Q: What does hybrid DFT (HSE06) give for monoclinic BeHg2Te3 (space group Cc, no. 9)?
A: The calculated smallest valence-to-conduction band separation at the same k-point is 1.17 eV and the calculated band-gap energy (incl. SOC) is 0.89 eV.

Q: What does hybrid DFT (HSE06) give for ZnBe2Te3 (space group Cc)?
A: The calculated smallest valence-to-conduction band separation at the same k-point is 3.15 eV and the calculated band-gap energy (incl. SOC) is 2.47 eV.

Q: What does DFT-PBEsol give for PdAs2O6 (space group P-31m)?
A: The calculated smallest valence-to-conduction band separation at the same k-point is 0.84 eV.

Task: estimate the DFT (r2SCAN) result for monoclinic Sc2Na2B2TeO10 (space group P21/c, no. 14).
Answer: calculated smallest valence-to-conduction band separation at the same k-point 4.11 eV

Q: What does hybrid DFT (HSE06) give for Rb2W2O7 (space group P21/c)?
A: The calculated smallest valence-to-conduction band separation at the same k-point is 4.59 eV, the mass density is 6.23 g/cc and the energy relative to competing phases is -7 meV atom⁻¹.

Q: What does hybrid DFT (HSE06) give for cubic ZnSO4 (space group F-43m, no. 216)?
A: The calculated smallest valence-to-conduction band separation at the same k-point is 6.55 eV.

Q: What does r2SCAN+rVV10 give for rhombohedral In4CdSb4Se (space group R3m, no. 160)?
A: The calculated smallest valence-to-conduction band separation at the same k-point is 0.05 eV.

Q: What does r2SCAN+U give for AlTi2O5 (space group Cmcm)?
A: The calculated smallest valence-to-conduction band separation at the same k-point is 0.35 eV.

In the lab, ZnCu2GeTe4 (I-42m) shows a density of 6.067 g/cm³ (stannite, 300 K, X-ray).
Task: estimate the hybrid DFT (HSE06) result for stannite-type ZnCu2GeTe4.
Answer: calculated smallest valence-to-conduction band separation at the same k-point 0.58 eV, calculated band-gap energy (incl. SOC) 0.28 eV, mass density 5.86 g/cc and energy relative to competing phases -3 meV atom⁻¹

Experimentally, As2S3 (amorphous) has an optical gap of 2.35 eV. Experimentally, As2S3 (phase not stated) has a smallest direct gap of 2.9 eV (single crystal, optical absorption and reflectivity) and a density of 3.43 g/cm³ (printed as specific gravity).
Task: estimate the HSE06+D3 result for triclinic As2S3 (space group P-1, no. 2).
Answer: calculated smallest valence-to-conduction band separation at the same k-point 2.74 eV, calculated band-gap energy (incl. SOC) 2.48 eV, mass density 3.53 g/cc and energy relative to competing phases 14 meV atom⁻¹

Task: estimate the hybrid DFT (HSE06) result for monoclinic Mo2CaO7 (space group P21, no. 4).
Answer: calculated smallest valence-to-conduction band separation at the same k-point 5.29 eV, calculated band-gap energy (incl. SOC) 5.28 eV, mass density 3.00 g/cc and energy relative to competing phases 47 meV atom⁻¹

Task: estimate the hybrid DFT (HSE06) result for RbSn3As3 (space group Pnma).
Answer: calculated smallest valence-to-conduction band separation at the same k-point 1.18 eV and calculated band-gap energy (incl. SOC) 0.98 eV

Q: What does r2SCAN+rVV10 give for monoclinic Sr3Si2As4 (space group C2/c, no. 15)?
A: The calculated smallest valence-to-conduction band separation at the same k-point is 1.17 eV.

Task: estimate the hybrid DFT (HSE06) result for orthorhombic Cs2ZrO8P2 (space group Pnma, no. 62).
Answer: calculated smallest valence-to-conduction band separation at the same k-point 6.62 eV

Task: estimate the hybrid DFT (HSE06) result for hexagonal Sn3SrO4 (space group P-62c, no. 190).
Answer: calculated smallest valence-to-conduction band separation at the same k-point 2.35 eV

Task: estimate the HSE06+D3 result for InAsO3 (space group R3m).
Answer: calculated smallest valence-to-conduction band separation at the same k-point 5.29 eV, calculated band-gap energy (incl. SOC) 4.54 eV, mass density 5.21 g/cc and energy relative to competing phases 48 meV atom⁻¹

Q: What does B3LYP give for monoclinic Al2GaP3 (space group Cc, no. 9)?
A: The calculated smallest valence-to-conduction band separation at the same k-point is 3.30 eV, the calculated band-gap energy (incl. SOC) is 2.95 eV, the mass density is 2.85 g/cc and the energy relative to competing phases is 3 meV atom⁻¹.

Task: estimate the hybrid DFT (HSE06) result for monoclinic Nd4Ba3O9 (space group Cc, no. 9) (remark: 4f levels left out).
Answer: calculated smallest valence-to-conduction band separation at the same k-point 4.96 eV

In the lab, BaPo (Fm-3m) shows a density of 6.3 g/cm³ (halite type).
Q: What does hybrid DFT (HSE06) give for NaCl-type BaPo?
A: The calculated smallest valence-to-conduction band separation at the same k-point is 2.58 eV, the calculated band-gap energy (incl. SOC) is 1.29 eV, the mass density is 6.19 g/cc and the energy relative to competing phases is -269 meV atom⁻¹.

Task: estimate the hybrid DFT (HSE06) result for monoclinic MgSr2TeO6 (space group C2/m, no. 12).
Answer: calculated smallest valence-to-conduction band separation at the same k-point 4.58 eV and calculated band-gap energy (incl. SOC) 4.59 eV

Task: estimate the hybrid DFT (HSE06) result for monoclinic Ga5In3O12 (space group Cm, no. 8).
Answer: calculated smallest valence-to-conduction band separation at the same k-point 3.58 eV and calculated band-gap energy (incl. SOC) 3.55 eV

Task: estimate the hybrid DFT (HSE06) result for Ba2CdB6O12 (space group R-3).
Answer: calculated smallest valence-to-conduction band separation at the same k-point 6.73 eV

Task: estimate the DFT (r2SCAN) result for rhombohedral LuGaB2O6 (space group R-3, no. 148).
Answer: calculated smallest valence-to-conduction band separation at the same k-point 5.83 eV

When WS2 (P63/mmc) is measured, the smallest direct gap is 1.97 eV (spectroscopic ellipsometry) and the band gap is 1.35 eV (layer-type).
Task: estimate the hybrid DFT (HSE06) result for 2H-WS2 (space group P63/mmc, no. 194).
Answer: calculated smallest valence-to-conduction band separation at the same k-point 2.28 eV and calculated band-gap energy (incl. SOC) 1.47 eV

Q: What does PBE0 give for orthorhombic ZrY2O5 (space group Pnma, no. 62)?
A: The calculated smallest valence-to-conduction band separation at the same k-point is 5.46 eV, the mass density is 6.19 g/cc and the energy relative to competing phases is 50 meV atom⁻¹.

Q: What does hybrid DFT (HSE06) give for orthorhombic NiK2P2 (space group Cmcm, no. 63)?
A: The calculated smallest valence-to-conduction band separation at the same k-point is 1.86 eV.

Task: estimate the hybrid DFT (HSE06) result for monoclinic CdMg2S3 (space group Cc, no. 9).
Answer: calculated smallest valence-to-conduction band separation at the same k-point 3.64 eV

Q: What does r2SCAN+rVV10 give for monoclinic Sn5O6 (space group P21/c, no. 14)?
A: The calculated smallest valence-to-conduction band separation at the same k-point is 1.85 eV.

Task: estimate the HSEsol result for rhombohedral Ga2Sr3O6 (space group R3, no. 146).
Answer: calculated smallest valence-to-conduction band separation at the same k-point 4.56 eV, calculated band-gap energy (incl. SOC) 4.56 eV, mass density 4.74 g/cc and energy relative to competing phases 33 meV atom⁻¹

Task: estimate the hybrid DFT (HSE06) result for monoclinic Ho2PbTe4 (space group P2/m, no. 10) (remark: 4f levels left out).
Answer: calculated smallest valence-to-conduction band separation at the same k-point 1.77 eV and calculated band-gap energy (incl. SOC) 1.32 eV

Q: What does hybrid DFT (HSE06) give for monoclinic Al3BN4 (space group Cm, no. 8)?
A: The calculated smallest valence-to-conduction band separation at the same k-point is 5.31 eV.

Q: What does hybrid DFT (HSE06) give for cubic Be3ZnSe4 (space group P-43m, no. 215)?
A: The calculated smallest valence-to-conduction band separation at the same k-point is 3.55 eV and the calculated band-gap energy (incl. SOC) is 3.39 eV.